First-principles data

We ran HSE06 on the silver gold scandium oxide AgAuSc2O4 (space group P2/m, monoclinic) and found that its calculated smallest direct gap is 3.30 eV and its calculated E_gap with SO coupling is 3.00 eV. When the tantalum oxide Ta2O5 (space group P6/mmm, hexagonal) is calculated with HSE06, the calculated smallest direct gap is 4.50 eV, the calculated E_gap with SO coupling is 3.84 eV, the density ρ is 5.09 g cm⁻³ and the ΔE vs. competing phases is 94 meV/atom. Measurements on Ta2O5 (Amm2) find a band gap of 4.0 eV (powder, diffuse reflectance). Measurements on Ta2O5 (phase not stated) find a band gap of 3.9 eV. Measurements on Ta2O5 (α, orthorhombic (low)) find a density of 8.3 g/cm³. We ran HSE06 on the rubidium manganese gallium nitride Rb2MnGaN4 (space group P2/c, monoclinic) and found that its calculated smallest direct gap is 1.07 eV. When the hafnium niobium oxide HfNb3O6 (space group R-3, rhombohedral) is calculated with HSE06, the calculated smallest direct gap is 2.23 eV. We ran HSE06 on wurtzite InSb and found that its calculated smallest direct gap is 0.37 eV and its calculated E_gap with SO coupling is 0.11 eV. Experimentally, InSb (F-43m) has a band gap of 0.17 eV (298 K). Experimentally, InSb (ZnS type, F-43m) has a band gap of 0.17 eV (298 K). We ran r2SCAN on Sn2(AsO4)(PO4)(OH)2·2H2O (space group P1, triclinic) and found that its calculated smallest direct gap is 4.04 eV. We ran r2SCAN+rVV10 on CdMgSr3Sb2Te2 (space group P2/m, monoclinic) and found that its calculated smallest direct gap is 1.32 eV. We ran HSE06 on Ca3Ge7Si5O27 (space group P1, triclinic) and found that its calculated smallest direct gap is 5.56 eV, its calculated E_gap with SO coupling is 5.54 eV, its density ρ is 4.05 g cm⁻³ and its ΔE vs. competing phases is 60 meV/atom. When TaAgTeO6 (space group P312, trigonal) is calculated with HSE06, the calculated smallest direct gap is 2.69 eV and the calculated E_gap with SO coupling is 2.00 eV. We ran r2SCANh on CaFe2O4-type In2SrO4 and found that its calculated smallest direct gap is 3.50 eV, its calculated E_gap with SO coupling is 3.44 eV and its density ρ is 6.87 g cm⁻³. As measured, it has a band gap of 3.6 eV (tunnel structure). When La2BiInO7 (space group P4122) is calculated with HSEsol, the calculated smallest direct gap is 2.12 eV, the calculated E_gap with SO coupling is 2.15 eV, the density ρ is 7.52 g cm⁻³ and the ΔE vs. competing phases is -25 meV/atom. We ran r2SCANh on Sb2O3 (space group Pccn, orthorhombic) and found that its calculated smallest direct gap is 3.26 eV, its calculated E_gap with SO coupling is 3.25 eV, its density ρ is 5.67 g cm⁻³ and its ΔE vs. competing phases is 8 meV/atom. As measured, it has an optical gap of 3.3 eV (orthorhombic) and a density of 5.67 g/cm³ (valentinite, listed as specific gravity). When the calcium tantalum oxide CaTa2O4 (space group Pbcm, orthorhombic) is calculated with HSE06, the calculated smallest direct gap is 2.64 eV and the calculated E_gap with SO coupling is 2.20 eV. When In3AsTe3 (space group Cm, monoclinic) is calculated with HSE06, the calculated smallest direct gap is 0.45 eV. We ran HSE06 on LaBe3N3 (space group Pm-3n) and found that its calculated smallest direct gap is 3.03 eV and its calculated E_gap with SO coupling is 2.68 eV. When the lutetium bismuth oxide LuBiO4 (space group C2/c, monoclinic) is calculated with HSE06+D3, the calculated smallest direct gap is 2.43 eV, the calculated E_gap with SO coupling is 2.39 eV, the density ρ is 10.03 g cm⁻³ and the ΔE vs. competing phases is 6 meV/atom. When ordered Hg0.5Zn0.5SnP2 (space group I-42m, tetragonal) is calculated with HSE06, the calculated smallest direct gap is 0.78 eV, the calculated E_gap with SO coupling is 0.74 eV, the density ρ is 5.44 g cm⁻³ and the ΔE vs. competing phases is 15 meV/atom. We ran HSE06 on Hf3SiO8 (space group I-42m, tetragonal) and found that its calculated smallest direct gap is 6.60 eV. We ran HSE06 on CuAl2SCl5 (space group Pmna) and found that its calculated smallest direct gap is 4.54 eV. We ran HSE06 on Sn2SeI2 (space group R-3m) and found that its calculated smallest direct gap is 1.11 eV and its calculated E_gap with SO coupling is 0.97 eV. When TlBi8In2RhTa4O28 (space group P1) is calculated with HSE06, the calculated smallest direct gap is 3.24 eV and the density ρ is 8.86 g cm⁻³. When Sn4In7Zn4MoSb15I (space group P1, triclinic) is calculated with HSE06, the calculated smallest direct gap is 0.63 eV. We ran HSE06 on the praseodymium rhodium telluride Pr3RhTe4 (space group R3m, rhombohedral) (remark: 4f levels left out) and found that its calculated smallest direct gap is 0.58 eV and its calculated E_gap with SO coupling is 0.38 eV. We ran r2SCAN+U on LiCuNiMn3O8 (space group P213) and found that its calculated smallest direct gap is 0.62 eV. We ran HSE06 on Sr4Sb6O19 (space group I41/amd) and found that its calculated smallest direct gap is 2.94 eV. We ran HSE06 on Li4CdZnIn4Se4S6 (space group Pmc21) and found that its calculated smallest direct gap is 2.08 eV. We ran HSE06 on Hf8O13Se3 (space group P1, triclinic) and found that its calculated smallest direct gap is 3.45 eV. We ran HSE06 on the strontium chromium tungsten oxide Sr2CrWO8 (space group I-4, tetragonal) and found that its calculated smallest direct gap is 4.20 eV. We ran HSE06 on the ruthenium hafnium silicide Ru2HfSi (space group Fm-3m, cubic) and found that its calculated smallest direct gap is 0.91 eV and its calculated E_gap with SO coupling is 0.80 eV. We ran HSE06 on LiSiAsTe (space group Pca21) and found that its calculated smallest direct gap is 2.31 eV and its calculated E_gap with SO coupling is 1.80 eV. When K3Bi2SbSe6 (space group C2/m) is calculated with r2SCAN+rVV10, the calculated smallest direct gap is 1.21 eV. When CsAl2SbTe2 (space group P-4m2) is calculated with HSE06, the calculated smallest direct gap is 1.74 eV and the calculated E_gap with SO coupling is 1.52 eV.